r²SCAN run on Pd3TlPbS2 (space group No. 166) finished: magnetic moment = 0.00 μB per atom
r²SCAN run on CoPS (space group No. 31) finished: volume = 13.4 Å³ per atom
r²SCAN run on CaLu2HfO6 (space group No. 31) finished: volume = 12.0 Å³ per atom
GGA-PBE run on V2O(PO4) (space group No. 70) finished: largest atomic moment = 1.71 μB, magnetisation = 0.00 T, size of the spin polarisation at Fermi level = 0.0 %, lead of parallel spins over the best other order = -37 meV per magnetic atom; vs measured: V2O(PO4) (C2/c): ordered moment 1.4 μB (single crystal, for V, 4 K, single-crystal neutron diffraction); VP0.5O2.5 (alloy, C2/c): saturation moment per atom 0.0775 μB (2 K, magnetisation)